Calculated properties

CoFe8PdPt6 (space group P-1, #2) (at a pressure of 20 GPa) was studied in DFT (r2SCAN), where its longest Pt–neighbour distance in the first coordination sphere equals 2.738 Å and its (V − V0)/V0 equals -7.709 %.
AgAl5Cu4 (space group P4/mmm, #123) was studied in PET-OMat-S (machine-learned potential), where its E_form equals -0.14 eV per atom.
NbTeTi (space group P4/nmm, #129) was studied in r²SCAN+D3(BJ), where its volume equals 21.0 Å³ per atom.
Within LDA+U, LiMgFeO3 (space group Imm2) (+1.5% uniaxial strain along [001]) is found to have a magnetic moment per atom of 0.00 μ_B/atom.
Zr2Nb2FeCo (space group P4212) was studied in PET-OMat-S (machine-learned potential) (remark: without LO-TO splitting), where its top zone-centre optical mode equals 245 cm^-1.
Ag2HgSe2SiTe2 (space group Pm, #6) was studied in DFT (r2SCAN), where its E_form equals -0.21 eV per atom.
HfPtSSe3 (space group Pm) was studied in HSE06+D3, where its ⟨d⟩ from the Hf site to its 6 NNs equals 2.629 Å.
Within PBEsol+SOC, Np2Pt2Tl (space group P4/mbm, #127) (remark: not the ground state) is found to have a density of states within about 0.2 eV of the Fermi energy of 2.438 states/eV per atom, a highest spin moment of any atom of 3.069 μ_B and a largest single-atom μ_orb (magnitude) of 3.295 μ_B.
Within MACE-MPA-0 (machine-learned potential), PtScSi (space group I4_1md, #109) is found to have an E_form of -1.02 eV per atom.
TiCo4Al3 (space group P4/mmm) (+2.4% biaxial strain in the (110) plane) was studied in DFT (r2SCAN), where its a equals 5.671 Å, its c lattice constant equals 2.992 Å, its crystallographic density Dx equals 6.296 g/cm3, its average nearest-neighbor distance equals 2.468 Å, its shortest center-to-vertex distance in the Co coordination polyhedron equals 2.466 Å and its longest Co–neighbour distance in the first coordination sphere equals 2.535 Å.
Within hybrid DFT (HSE06), Cd3Hg2S4Se (space group I-4m2) is found to have a calculated band gap of 1.04 eV.
Within r²SCAN+D3(BJ), alpha-N (space group Pa-3) (remark: doubtful) is found to have a volume of 21.5 Å³ per atom.
Within SOGGA, ordered Zn0.2Hg0.8Se0.4Te0.6 (space group I-4m2, #119) (+1% (001) biaxial strain) is found to have a calculated band gap of 0.00 eV.
SrPdPO6 (space group P312) was studied in SevenNet-0 (machine-learned potential) (remark: without LO-TO splitting), where its top zone-centre optical mode equals 683 cm^-1.
Within HLE17, CCoFe2Y (space group P4/mmm, #123) is found to have a calculated band gap of 0.00 eV.
In experiments on UGe2 (Cmmm), the band gap is 0 eV (a metal, no gap). UGe2 (uranium digermanide) (space group Cmmm, #65) was studied in r²SCAN+SOC, where its calculated band gap equals 0.00 eV.
GeSeSn2Te2 (space group P3m1, #156) ((0001) biaxial strain, ε∥ = -3%, ε⊥ = 0) was studied in HSE12s (remark: doubtful: the gap is so narrow that the bands may be crossed or inverted), where its calculated smallest direct gap equals 0.386 eV.
Br3Cd3Sb (space group Pm-3m, #221) was studied in DFT-PBEsol, where its 589 nm reflectivity equals 29.60 %, its refractive index n (λ = 589 nm) equals 2.876, its imaginary refractive index (589 nm) equals 1.148, its refractive index n (λ = 193 nm) equals 1.430 and its imaginary refractive index (193 nm) equals 1.199.
Zr2C (space group P-3m1) was studied in MN15-L, where its density of states within about 0.2 eV of the Fermi energy equals 0.616 states/eV per atom and its average Fermi velocity equals 2.988 10⁵ m/s.
Au2LaPbZn (space group P4/nmm, #129) was studied in MACE-MPA-0 (machine-learned potential), where its E_form equals -0.47 eV per atom.
Within WC, MoP (space group P63/mmc) (+2% biaxial strain in the (0001) plane, other dimensions held) is found to have a density of states within about 0.2 eV of the Fermi energy of 0.442 states/eV per atom and an average Fermi velocity of 5.674 10⁵ m/s.
Within rVV10, C18H22As2O4 (space group P-1, #2) is found to have a CBM effective mass of 2.84 m_e.
Within DFT-PBEsol, AgAuIn4 (space group Amm2) is found to have a density of states within about 0.4 eV of the Fermi energy of 0.332 states/eV per atom.
Within WC, AgNiPd6 (space group P4/mmm, #123) is found to have a density of states within about 0.2 eV of the Fermi energy of 1.510 states/eV per atom, a spin polarization around the Fermi energy of -39.95 % and a highest spin moment of any atom of 0.788 μ_B.